[r²SCAN+rVV10] Co1 F1 I1 (P21/m): volume = 21.4 Å³/atom
[LDA] ordered Mg0.5Zn0.5Se (R-3m), under biaxial strain of -2.4% in the (10-10) plane: volume = 18.5 Å³/atom
[HSE] Ta3AgAu2 (C2/m): volume = 17.3 Å³/atom
[r²SCAN] ordered CdS0.2Te0.8 (R3m), under uniaxial strain of +0.8% in the [1-100] direction: volume = 33.2 Å³/atom
[mBEEF] hcp Au (P63/mmc): volume = 17.0 Å³/atom; vs experiment: volume 17.77 Å³/atom (diffraction)
[r²SCAN] ordered In0.5Ga0.5P (Cmmm), pressure: 1.5 GPa: volume = 23.7 Å³/atom
[WC] F3 Sn1 (Fm-3m): volume = 20.2 Å³/atom
[HISS+SOC] ordered Sc2HfAl0.5In0.5C (I4/mmm): volume = 18.0 Å³/atom
[r²SCAN-L] LaRh2B2C (I4/mmm): volume = 13.1 Å³/atom
[HSE] lithium niobate-type MgTiO3: volume = 10.1 Å³/atom; vs experiment: MgTiO3 (R-3): volume 10.25 Å³/atom (diffraction)
[GGA-PBEsol] ordered Mg0.25Cd0.25Zn0.5S (I-42m), under uniaxial strain of +1.5% in the [110] direction: volume = 21.4 Å³/atom
[r²SCAN] Pd2 Si3 (P63/mmc), under uniaxial strain of +1.2% in the [0001] direction: volume = 15.8 Å³/atom
[optB86b-vdW] GaAlB2N4 (R3m), at 20 GPa: volume = 7.9 Å³/atom
[CHGNet 0.3.0 (machine-learned potential)] Ca2NI (P63/mmc), +1% biaxial strain in the (10-10) plane: volume = 23.7 Å³/atom
[revTPSS] S4 Sc3 Y1 (Pm-3m): volume = 18.6 Å³/atom
[BEEF-vdW] Pt1 Ta1 (Cmcm), under biaxial strain of -3% in the (010) plane: volume = 16.5 Å³/atom
[HSE03] CoNi5 (P4/mmm), +0.8% uniaxial strain along [110] (remark: doubtful: the cell isn't fully relaxed): volume = 11.3 Å³/atom
[rVV10] Bi1 S6 Sb3 (Cm), pressure: 1 GPa: volume = 25.6 Å³/atom
[r²SCAN+rVV10] Au2AlGaS4 (I-4): volume = 20.7 Å³/atom
[GGA-PBEsol] Fe6InPb5 (Imm2): volume = 18.7 Å³/atom
[r²SCAN] AuSn (P2/m): volume = 21.8 Å³/atom; vs experiment: AuSn (P63/mmc): volume 22.35 Å³/atom (diffraction)
[GGA-PBEsol] Be1 Li1 Sb1 (P63mc): volume = 16.6 Å³/atom; vs experiment: volume 16.78 Å³/atom (diffraction)
[GGA-PBEsol] Al1 As3 Ga1 In1 (P63mc): volume = 24.5 Å³/atom
[r²SCAN] ordered LiGaS1.5Se0.5 (C2): volume = 20.8 Å³/atom